Computed values

tetragonal Hf₂SiN₄ (I4̄2d, No. 122), +1.2% biaxial strain in the (001) plane / MACE-MPA-0+D3(BJ) (machine-learned potential) / volume: 12 Å^3/atom
tetragonal ordered InSb₀.₅As₀.₅ (P4̄m2, No. 115), +1.5% uniaxial strain along [001] / PBE / volume: 33 Å^3/atom
MnFe2Ni9 (Cmmm), +3% biaxial strain in the (100) plane / PBEsol / volume: 11 Å^3/atom
w-indium(III) nitride / SevenNet-l3i5 (machine-learned potential) / volume: 16 Å^3/atom [experiment: volume = 15.39 Å³/atom (diffraction)]
hexagonal YCuAl (P6̄2m, No. 189) / PBEsol / volume: 19 Å^3/atom
monoclinic ZnSiSe₃ (Cm, No. 8), at 2 GPa / rVV10 / volume: 23 Å^3/atom
orthorhombic Sn₃MgO₄ (Amm2, No. 38), +0.8% biaxial strain in the (001) plane / PBE+D3(BJ) / volume: 17 Å^3/atom
rhombohedral Ba₃W₂O₉ (R3̄c, No. 167) / LDA / volume: 14 Å^3/atom [experiment: volume = 14.80 Å³/atom (diffraction)]
rhombohedral ordered Cd₀.₅Mg₀.₅S₀.₅Se₀.₅ (R3m, No. 160) / PBE / volume: 26 Å^3/atom
tetragonal La₂MnAlO₆ (P4/mmm, No. 123) / MACE-MPA-0 (machine-learned potential) / volume: 12 Å^3/atom
ScCrH2 (Pmmm), +1% uniaxial strain along [001] / PBEsol / volume: 10 Å^3/atom
blue gold (AuIn₂) / PET-OMat-S (machine-learned potential) / volume: 24 Å^3/atom [experiment: volume = 22.91 Å³/atom (diffraction)]